DFT (PBEsol) gives Sc2ZrO [P63/mmc] an incompressibility of 107 GPa.

DFT (PBEsol) predicts that gold at the platinum position (Au_{Pt}) in tetragonal VPtAl2 [P4/mmm] (1-in-8 replacement) has a substitution energy of 1.08 eV.

HSE12s predicts that a (110) slab of tetragonal CdSn4Te5 [I4] (20.9 Å thick) has a calculated E_g of 0.20 eV.

PET-MAD-S 1.6 (machine-learned potential) predicts that monoclinic Zn2SnSe3S [Cm] has a G_Hill of 25.17 GPa, a Young's modulus (Voigt–Reuss–Hill average) of 63.39 GPa, a highest Γ-point phonon frequency of the simulation cell of 310.4 1/cm, a mixing energy relative to Zn2SnSe4 and Zn2SnS4 in the P-42m structure of 3.038 meV per atom, a ν (Hill average) of 0.259 and a polycrystalline longitudinal elastic wave velocity v_l of 3.952 km/s.

r²SCAN+SOC gives titanium at the niobium position (TiNb) in orthorhombic TaNb2W4Mo [Pmmm] (1-in-8 replacement) (remark: doubtful: it includes the strain energy of another functional's geometry) a substitution energy of 0.11 eV.

HSE12 gives the (100) surface of Ag2CdGeS4 [I-42m] (11.2 Å film) a calculated E_g of 2.30 eV. In the lab, bulk Ag2CdGeS4 (orthorhombic) shows a band gap of 2.32 eV.

r2SCAN meta-GGA predicts that As substituting for N in cubic Hf3N4 [I-43d] (1 in 16) has a unit-cell edge length a of 6.962 angstrom and a ΔV/V (per-atom volumes) of 11.64 %.

HSE06 hybrid DFT predicts that a (100) slab of tetragonal ordered Mg0.2Cd0.8S0.6Te0.4 [I-4m2] (4.3 Å thick) has an IP of 5.92 eV.

r2SCAN meta-GGA predicts that a neutral gallium-on-nickel antisite (GaNi) (site 2 of 2) in monoclinic Ni2GaS3 [Cc] (36-atom cell, μ_i = μ_i(pure element)) has a formation energy of -0.56 eV.

r²SCAN-L predicts that a (110) slab of cubic CaPtPdIn [F-43m] (7.1 Å thick) has a work function of 3.35 eV.

HSE06 hybrid DFT predicts that CeNiAl4 [Cmcm] has a calculated E_g of 0.00 eV. Measurements on it find a band gap of 0 eV (a metal, no gap).

vdW-DF3-opt1 gives the (10-11) surface of Ca3Sn [P63/m] (12.4 Å film) a mean density of states in a window of roughly ±0.2 eV centred on E_F of 0.634 states/eV per atom.

MS1 predicts that a (311) slab of L12 Pt3Al (7.0 Å thick) has a work function of 5.14 eV.

r2SCAN meta-GGA gives a two-dimensional crystal of rhombohedral SnGeO3 [R-3] (2-layer slab) a direction-averaged hole mass m_h (harmonic mean) of 1.883 m₀.

DFT (PBEsol) predicts that Hg3S2Se [P3m1] has a calculated E_g of 0.00 eV.

N12 gives tantalum at the tungsten position (TaW) in tetragonal MgWRh2 [P4/mmm] (1-in-8 replacement) a mean density of states in a window of roughly ±0.4 eV centred on E_F of 0.599 states/eV per atom.